Computed values

Cl (space group #64) by DFT-LDA (remark: doubtful: it relaxed to a cell whose proportions differ from the given one's by over 8%; without LO-TO splitting) → highest-frequency Γ mode without LO–TO splitting 453 cm⁻¹; vs experiment: highest zone-centre phonon = 540 cm⁻¹ (15 K, Raman spectroscopy)
TaW2C2 (space group P63/mmc) by PET-OMat-S (machine-learned potential) (remark: without LO-TO splitting) → highest-frequency Γ mode without LO–TO splitting 660 cm⁻¹
GaCu3Zr2 (space group #69) by MACE-MPA-0 (machine-learned potential) (remark: without LO-TO splitting) → highest-frequency Γ mode without LO–TO splitting 216 cm⁻¹
C14H8ClNO2 (space group #19), P = 1.5 GPa by rVV10 (remark: without LO-TO splitting) → highest-frequency Γ mode without LO–TO splitting 3155 cm⁻¹
Ti4SnN2 (space group Cmcm) by PET-OMAD-S (machine-learned potential) (remark: without LO-TO splitting) → highest-frequency Γ mode without LO–TO splitting 551 cm⁻¹
Al4FeSc2Ge2 (space group #139) by MACE-MPA-0 (machine-learned potential) (remark: without LO-TO splitting) → highest-frequency Γ mode without LO–TO splitting 364 cm⁻¹
cubic Laves phase Ni2La by HSE06 hybrid DFT (remark: without LO-TO splitting) → highest-frequency Γ mode without LO–TO splitting 221 cm⁻¹
Mg4Au4Pt (space group #139) by EAM (force field) (remark: doubtful: it relaxed to a cell whose proportions differ from the given one's by over 8%; without LO-TO splitting) → highest-frequency Γ mode without LO–TO splitting 357 cm⁻¹
Sn3Mg4 (space group #71) by PET-OMat-S (machine-learned potential) (remark: without LO-TO splitting) → highest-frequency Γ mode without LO–TO splitting 222 cm⁻¹
Zn2Cd3Te5 (space group #160) by SevenNet-l3i5 (machine-learned potential) (remark: without LO-TO splitting) → highest-frequency Γ mode without LO–TO splitting 169 cm⁻¹
Sc2SbS (space group #166) by MACE-MPA-0 (machine-learned potential) (remark: without LO-TO splitting) → highest-frequency Γ mode without LO–TO splitting 255 cm⁻¹
IrFe4Ti (space group #216) by rVV10 (remark: without LO-TO splitting) → highest-frequency Γ mode without LO–TO splitting 394 cm⁻¹